MoPt in Pmma (+1.2% shear strain between [010] and [001]) was studied in DFT (LDA), where its calculated band gap equals 0.00 eV.
KBaV2O6 in Fm-3m, No. 225 was studied in DFT-PBEsol, where its atomic volume equals 11.3 Å^3/atom.
Hg3Se2Te in C2, No. 5 was studied in DFT-r2SCAN, where its calculated band gap equals 1.06 eV.
Within DFT (LDA), GeSi4C in Cm, No. 8 is found to have a N(E) within ~0.2 eV of EF of 0.068 states/eV per atom, an isotropic shear modulus μ (Hill approximation) of 79.96 GPa, a Young's modulus (Voigt–Reuss–Hill average) of 195.2 GPa, a Poisson's ratio (Voigt–Reuss–Hill average) of 0.221, an estimated Vickers hardness (empirical correlation) of 12.07 GPa and a speed of sound (longitudinal, polycrystalline) of 8.144 km s⁻¹.
Within DFT-PBEsol, Ba4BiAsO8 in Cmmm, No. 65 (uniaxially strained by +1.5% along [100], zero transverse strain) (remark: without LO-TO splitting) is found to have a highest optical phonon frequency at Γ of 630 cm^-1.
Within DFT-PBEsol, Cr3Ga in Fm-3m is found to have a density ρ of 7.611 g/cm3, a mean nearest-neighbor separation of 2.519 Å, a lattice constant a of 5.819 Å and a mean bond length between the Cr site and its 8 nearest neighbours of 2.519 Å.
Within DFT-r2SCAN, Mg3ZnO4 in Pmmm, No. 47 is found to have a maximum first-shell bond length around magnesium of 2.110 Å.
Within PBEsol+D3, AgInTe2 in I-42d is found to have a calculated band gap of 0.18 eV. In the lab, it shows a band gap of 0.96 eV (chalcopyrite).
PtNiSi in P3m1, No. 156 (uniaxially strained by +3.6% along [1-100], zero transverse strain) was studied in DFT-PBEsol, where its calculated band gap equals 0.00 eV. As measured, unstrained PtNiSi (P-62m) has a band gap of 0 eV (metallic, no gap).
In6Te5S in Cm, No. 8 was studied in r²SCAN+D3(BJ), where its average electron effective mass equals 0.11 m_e.
Within DFT-r2SCAN, CdPtSn in F-43m, No. 216 is found to have a density ρ of 10.87 g/cm3, a mean nearest-neighbor separation of 2.765 Å, a lattice constant a of 6.386 Å and a mean bond length between the Cd site and its 4 nearest neighbours of 2.765 Å.
A15 Ti3Pt (+2% biaxial strain in (111), no Poisson relaxation) was studied in MS2, where its N(E) within ~0.2 eV of EF equals 1.272 states/eV per atom.
In3Al2P3As2 in Imm2, No. 44 was studied in DFT-PBEsol (remark: without LO-TO splitting), where its highest optical phonon frequency at Γ equals 406 cm^-1.
Li2YScS4 in P2/m, No. 10 was studied in PET-OMat-S (machine-learned potential), where its E_form equals -1.82 eV/atom.
Within DFT-PBEsol, Au2InGaSe2Te2 in C2 (remark: without LO-TO splitting) is found to have a highest optical phonon frequency at Γ of 213 cm^-1.
Within DFT-r2SCAN, AlBN2 in Pmn21, No. 31 (under 4 GPa pressure) is found to have a calculated smallest valence-to-conduction band gap at the same k-point of 5.212 eV.
Within SevenNet-l3i5 (machine-learned potential), YMn2Sn2 in Fmmm, No. 69 is found to have an atomic volume of 20.7 Å^3/atom.
Within DFT-HSE06, Al3P2As in I-4m2, No. 119 (biaxial ε∥ = +3%, (001) plane) is found to have a calculated smallest valence-to-conduction band gap at the same k-point of 2.420 eV.
Within r²SCAN+D3(BJ), SrBaNBr in R-3m is found to have a directionally averaged hole effective mass (harmonic mean) of 3.251 m_e.
Within DFT-PBEsol, RuCuGaAl in F-43m, No. 216 (remark: without LO-TO splitting) is found to have a highest optical phonon frequency at Γ of 295 cm^-1.
Within DFT-PBEsol, AlGa3O4 in P1 is found to have an E_form of -1.82 eV/atom.
Within MS1, ScVO2Cl2 in Pmm2, No. 25 (remark: doubtful: it includes the strain energy of another functional's geometry) is found to have an energy relative to the composition-weighted average of ScOCl and VOCl in their Pmmn forms of 17.34 meV atom⁻¹.
Within MS1, Cd4SbAs3Br4 in Cm, No. 8 is found to have an average electron effective mass of 0.24 m_e.
Within DFT-PBEsol, Ag2CuGeS4 in I-4, No. 82 is found to have a bulk modulus of 76 GPa.
AgGa2AsTe2 in I-4m2 was studied in DFT-PBEsol, where its atomic volume equals 27.4 Å^3/atom.
Within DFT (LDA), TiAs2O6Cl2 in P-3, No. 147 (remark: doubtful) is found to have a directionally averaged hole effective mass (harmonic mean) of 3.096 m_e.
Within DFT-r2SCAN, GaAg3 in Pm-3m, No. 221 is found to have an atomic volume of 16.9 Å^3/atom.
NaHgSbS4 in I-4, No. 82 (in the unit cell of NaHgPS4) was studied in DFT-r2SCAN, where its mean nearest-neighbor separation equals 2.422 Å and its mean bond length between the Sb site and its 4 nearest neighbours equals 2.345 Å.
Within DFT-PBEsol, V2Ga in I4/mmm, No. 139 is found to have a bulk modulus of 173 GPa.
fluorite-type PtGa2 in Fm-3m, No. 225 (-1% [001] uniaxial strain) was studied in TPSS, where its atomic volume equals 17.6 Å^3/atom. Experimentally, unstrained PtGa2 (Fm-3m) has a volume of 17.21 Å³/atom (diffraction).
Within r²SCAN+D3(BJ), Hf2Zr2Se4STe3 in Pm, No. 6 is found to have a N(E) within ~0.4 eV of EF of 0.150 states/eV per atom and a maximum zone-centre phonon frequency ω_max of the modelled cell of 295.8 cm^-1.
AsSI in P21/m (on the lattice of AsSBr) was studied in HSE06+D3, where its minimum optical phonon frequency ω_min at the Γ point (imaginary modes negative) equals -42.32 cm^-1.